Calculated properties

* chromium monogermanide (P2₁3, #198): r2SCAN meta-GGA mean atomic volume 15 Å³ per atom
* Bi₃FeO₆ (Cmc2₁, #36): r2SCAN meta-GGA mean atomic volume 15 Å³ per atom
* cubic BAs (F-43m): HSEsol mean atomic volume 13 Å³ per atom; vs experimental value: volume 13.63 Å³/atom (diffraction)
* TiPd₆Cu (P4/mmm, #123): r2SCAN meta-GGA mean atomic volume 14 Å³ per atom
* BABF (P6₃/m, #176): r²SCAN+rVV10 mean atomic volume 12 Å³ per atom; vs experimental value: volume 12.12 Å³/atom (diffraction)
* Ba2HgTeO6 (R-3): r2SCAN meta-GGA mean atomic volume 15 Å³ per atom
* GdNi₂Ga (Pnma, #62): r2SCAN meta-GGA mean atomic volume 16 Å³ per atom
* Y6FeSb2 (P-62m): r2SCAN meta-GGA mean atomic volume 28 Å³ per atom; vs experimental value: volume 26.85 Å³/atom (diffraction)
* beta-silver(I) molybdate: r2SCAN meta-GGA mean atomic volume 14 Å³ per atom; vs experimental value: volume 14.45 Å³/atom (298 K, diffraction)
* Bi2NiO6 (P-31m): r²SCAN+U mean atomic volume 13 Å³ per atom
* TaCoB₂ (Pnma, #62): r2SCAN meta-GGA mean atomic volume 9 Å³ per atom
* Hg₃Ga₂S₆ (R3, #146): r²SCAN+rVV10 mean atomic volume 24 Å³ per atom
* BaSr₃Si₄O₁₂ (C2, #5): r2SCAN meta-GGA mean atomic volume 14 Å³ per atom
* C54 TiSi2 (Fddd): revTPSS mean atomic volume 14 Å³ per atom; vs experimental value: volume 14.14 Å³/atom (diffraction)
* InAsTe₃ (P2₁/m, #11): optB86b-vdW mean atomic volume 30 Å³ per atom
* HfMn2Ga5 (I4/mmm): r2SCAN meta-GGA mean atomic volume 15 Å³ per atom
* CdI2-type zirconium diselenide: r2SCAN meta-GGA mean atomic volume 27 Å³ per atom
* ordered BeTe₀.₅Se₀.₅ (P4̄m2, #115): r²SCAN+rVV10 mean atomic volume 20 Å³ per atom
* CdZn₄Se₄S (Imm2, #44): r2SCAN meta-GGA mean atomic volume 23 Å³ per atom
* Cu₃NiCr₈S₁₆ (R3m, #160): r2SCAN meta-GGA mean atomic volume 17 Å³ per atom
* NdOsBr (P-3m1): vdW-DF-cx mean atomic volume 28 Å³ per atom
* Fe₃Ni₄Ga (I4/mmm, #139): r2SCAN meta-GGA mean atomic volume 11 Å³ per atom
* CaCoF₆ (P1̄, #2): r²SCAN+U mean atomic volume 13 Å³ per atom
* lanthanum chromium oxide (Pnma, #62): r²SCAN+U mean atomic volume 12 Å³ per atom; vs experimental value: volume 11.71 Å³/atom (diffraction)